DFT results

Calculations on a freestanding sheet of MoS2 (biaxial in-plane strain ε = +1.5%) with rev-vdW-DF2 yield a calculated minimum direct band gap of 1.593 eV.
With GW (G₀W₀@PBE), we obtain for B1 BaSe (under uniaxial strain of +3.6% in the [111] direction) a calculated minimum direct band gap of 3.282 eV. Experiment gives unstrained BaSe (NaCl structure, Fm-3m) a smallest direct gap of 3.66 eV (2 K, at X).
With DFT-HSE06, we obtain for O8Si3Sn in C2/m (external pressure of 3 GPa) a calculated minimum direct band gap of 5.464 eV.
Calculations on a freestanding sheet of Mo2O8Zr (+0.8% in-plane uniaxial strain perpendicular to the shortest lattice vector) with PBE+U yield a calculated minimum direct band gap of 3.542 eV.
Calculations on Al2PSb in R3m ((0001) biaxial strain, ε∥ = +1%, ε⊥ = 0) with GW (G₀W₀@PBE) yield a calculated minimum direct band gap of 1.070 eV.
Calculations on alpha-MoO3 in Pnma with HSE06@PBE yield a calculated minimum direct band gap of 4.331 eV. In the lab, MoO3 (orthorhombic alpha-MoO3, Pnma) shows a smallest direct gap of 3.2 eV (nanostructure, diffuse reflectance spectroscopy).
With HSE06@PBE, we obtain for BrCl2PbTl in Pmma (external pressure of 6 GPa) a calculated minimum direct band gap of 2.341 eV.
With DFT-PBE, we obtain for O3Sc2 in R-3 a calculated minimum direct band gap of 4.104 eV. When O3Sc2 (Ia-3) is measured, the band gap is 6.0 eV (approximate).
Calculations on As4K2S7 in C2/c (using the K2Sb4S7 cell parameters) with HSE06@PBE yield a calculated minimum direct band gap of 2.557 eV.
With optB88-vdW, we obtain for Mg2O3Zn in I4/mmm ((001) in-plane biaxial strain of -1.6%) a calculated minimum direct band gap of 3.409 eV.
With HSE06@PBE, we obtain for double perovskite Ba2O6TaY in Fm-3m (under uniaxial strain of -1% in the [110] direction) a calculated minimum direct band gap of 5.109 eV. As measured, unstrained Ba2O6TaY (Fm-3m) has a band gap of 4.6 eV (powder, diffuse reflectance).
With GW (G₀W₀@LDA), we obtain for WMoS3Se in P3m1 (at 1 GPa) (remark: doubtful) a calculated minimum direct band gap of 2.071 eV.
Calculations on AlBN2 in P-6m2 with PBEsol+D3 yield a calculated minimum direct band gap of 3.003 eV.
Calculations on Mg5S4Te in R3m with DFT-HSE06 yield a calculated minimum direct band gap of 2.043 eV.
With DFT-PBE, we obtain for GeSc4Te7 in P-3m1 a calculated minimum direct band gap of 0.987 eV.
Calculations on Al3N4Sc in Pm-3m (under uniaxial strain of +1% in the [110] direction) with DFT-PBE yield a calculated minimum direct band gap of 2.062 eV.
Calculations on Ba3Nb2O9Sr in P-3m1 (+2% axial strain along [0001] at fixed cross-section) with DFT-PBEsol yield a calculated minimum direct band gap of 3.080 eV.
Calculations on Cd3Hg3Se8Zn2 in Cmm2 with DFT-HSE06 yield a calculated minimum direct band gap of 1.052 eV.
With PBE0, we obtain for SSeSn in P3m1 a calculated minimum direct band gap of 2.017 eV.
Calculations on CuI3Li2 in P-3m1 with GW (G₀W₀@PBE) yield a calculated minimum direct band gap of 2.815 eV.
Calculations on O2Si in C2/c (under uniaxial strain of -1.6% in the [001] direction) with HSE06@PBE yield a calculated minimum direct band gap of 7.546 eV. Experimentally, unstrained O2Si (P42/mnm) has an optical gap of 8.75 eV (single crystal, 290 K, optical absorption threshold).
Calculations on MoN8WZn6 in Pm ((010) in-plane biaxial strain of +1%) with HSE06@PBE yield a calculated minimum direct band gap of 3.948 eV.
Calculations on Al3Ga2InN6 in Pm with revTPSS yield a calculated minimum direct band gap of 1.762 eV.
With DFT-HSE06, we obtain for GaN2Sc in R-3m a calculated minimum direct band gap of 3.970 eV.